How well do first-principles methods describe TiPo (P63/mmc)?

Volume. Calculations give 22.78 Å³/atom with hybrid DFT (HSE06), 23.55 Å³/atom with r2SCAN+SOC, 22.67 Å³/atom with N12, 22.43 Å³/atom with DFT (LDA), 22.55 Å³/atom with DFT-PBEsol, 23.98 Å³/atom with BEEF-vdW, 23.71 Å³/atom with optB88-vdW, 24.2 Å³/atom with rev-vdW-DF2, 26.19 Å³/atom with DFT (r2SCAN) and 24.03 Å³/atom with PET-MAD-S 1.6 (machine-learned potential). Experiment gives 22.66 Å³/atom (diffraction).

Lattice constant c. Calculations give 7.509 Å with DFT-PBEsol and 7.446 Å with DFT (r2SCAN). In the lab it is 6.569 Å.

Lattice constant a. Calculations give 3.723 Å with DFT-PBEsol and 3.824 Å with DFT (r2SCAN). In the lab it is 3.992 Å.